CsBiS2 in R3m, on the lattice of RbBiS2 by TM => electron effective mass 0.24 m_e
CdZnSi$_2$O$_6$ in P3m1 by DFT-PBEsol => calculated minimum direct energy gap 0.172 eV
KPH in P1 by DFT-HSE06 => electron effective mass 0.49 m_e
Sc$_3$Ni$_2$Ag in P4/mmm, +2.4% biaxial strain in (100), no Poisson relaxation by DFT-PBEsol => N(E) within ~0.2 eV of E$_F$ 0.764 states/eV per atom, total energy per atom referenced to zero strain 12.55 meV atom⁻¹, mean in-plane stress σ$_∥$ (positive = tensile) 5.040 GPa
Ag$_5$Ga$_3$ in C2/m by DFT-r2SCAN => length of lattice vector a 12.55 Å, cell length b 2.889 Å, c-axis length 9.483 Å, calculated density 9.182 g/cm3, average nearest-neighbor distance 2.826 Å, β angle of the conventional unit cell 128.1 degrees
LiAlS$_2$ in I-42d by PET-OMat-S (machine-learned potential) (remark: without LO-TO splitting) => highest-frequency Γ mode without LO–TO splitting 426 1/cm
TaTi$_3$P$_2$ in I4mm by optB88-vdW => mean atomic volume 15 Å^3/atom
high-pressure UO$_3$ by DFT-HSE06 => mean atomic volume 14 Å^3/atom; vs lab value: UO3 (Pm-3m): volume 18.06 Å³/atom (diffraction)
SrIr$_3$Ga$_2$ in P6/mmm, [1-100]–[11-20] shear strain: +2.25% by DFT-PBEsol => total energy per atom referenced to zero strain 2.298 meV atom⁻¹, shearing stress 1.851 GPa
Ti$_3$VO$_8$ in C222, -2.25% biaxial strain in (100), no Poisson relaxation by PET-OMat-S (machine-learned potential) => total energy per atom referenced to zero strain 13.96 meV atom⁻¹, mean in-plane stress σ$_∥$ (positive = tensile) -8.915 GPa
MgYNi4 in F-43m, +2% uniaxial strain along [110], other dimensions held by DFT-r2SCAN => calculated band gap E$_g$ 0.0 eV
Mo$_3$SSe$_3$Te$_2$ in Cm by rev-vdW-DF2 => mean atomic volume 22 Å^3/atom